- RhLaSiN (space group P4/nmm, #129): PBEsol lowest ω_opt(Γ) (< 0 if imaginary) 100.2 cm⁻¹, phonon resistivity ρ_ph perpendicular to c at T = 300 K 39.84 micro-ohm cm, ρ_ph(300 K) along c 29.98 micro-ohm cm, electron-phonon interaction constant lambda 0.620, electron mean free path (EMFP) at 300 K 4.666 nm
- CsBa2TaO5 (space group Immm): PBEsol K_0 89 GPa
- Sn3AuBa (space group I4mm, #107): PBEsol cell volume per atom 27.8 Å^3/atom [expt.: volume 27.75 Å³/atom (293 K, diffraction)]
- Si3GeN4 (space group Pm): RPA@r²SCAN heat of formation -0.68 eV/atom
- NbRuBi (space group F-43m): AK13 calculated band-gap energy 0.59 eV
- Ga6InP7 (space group Imm2, #44): MACE-MPA-0 (machine-learned potential) K_0 78 GPa
- AlZnPdRh (space group P4mm, #99): r²SCAN phonon resistivity ρ_ph perpendicular to c at T = 300 K 6.335 micro-ohm cm, ρ_ph(300 K) along c 8.582 micro-ohm cm, electron-phonon interaction constant lambda 0.183, electron mean free path (EMFP) at 300 K 25.22 nm
- ScRbGeCl6 (space group P312, #149), (10-10) in-plane biaxial strain of -1.5%: evGW0@r²SCAN calculated band-gap energy 6.31 eV
- AlGaV4N2 (space group P-6m2, #187): PBEsol cell volume per atom 11.4 Å^3/atom
- SnMn3As (space group P-4m2, #115): HSE06 cell volume per atom 22.6 Å^3/atom
- HgLiFrS2 (space group I-4m2, #119): TPSS cell volume per atom 26.8 Å^3/atom
- BiSr2SbO6 (space group R-3, #148): MACE-MPA-0 (machine-learned potential) elastic constant C44 36.21 GPa, Poisson's ratio (Hill) 0.337, polycrystalline longitudinal sound velocity 5.166 km s⁻¹, v_t (polycrystal) 2.562 km s⁻¹, elastic-constant Debye temperature T_D 344.8 K
- GaGeBi (space group R-3m, #166): r²SCAN+SOC cell volume per atom 29.1 Å^3/atom
- Nb4C2SeSTe2 (space group Cm), +0.5% biaxial strain in the (100) plane: r²SCAN+D3(BJ) calculated band-gap energy 0.00 eV
- In2AlGaSe4 (space group I-42m), on the lattice of In2AlGaTe4: GW (G0W0 from HSE06) calculated direct gap E_g,dir 1.213 eV
- Ga3BP3Sb (space group Amm2, #38): PET-MAD-S 1.6 (machine-learned potential) cell volume per atom 19.7 Å^3/atom
- PtLi2Cs2O4 (space group C2/m, #12): PBEsol elastic-constant Debye temperature T_D 301.9 K
- AlSnMn (space group P4_2/mmc, #131): PBEsol+SOC net magnetic moment μ 0.52 μB/atom
- AlBAs2 (space group R3m, #160): LDA+SOC calculated direct gap E_g,dir 0.470 eV
- Mg3ZnS4 (space group P-43m): r²SCAN+D3(BJ)-ATM mean clamped-ion dielectric constant 4.135, n_∞ (orientational average) 2.034, n_e − n_o 0.000
- AlFeMn2 (space group F-43m, #216): PBEsol (remark: doubtful) net magnetic moment μ 0.26 μB/atom
- 1T-HfS2, pressurized to 4 GPa: HSE06+D3(BJ) calculated direct gap E_g,dir 2.537 eV
- CSbO3 (space group R-3m, #166): LDA cell volume per atom 12.1 Å^3/atom
- Al3Ga2As4N (space group R3m, #160): PET-OMat-S (machine-learned potential) heat of formation -0.35 eV/atom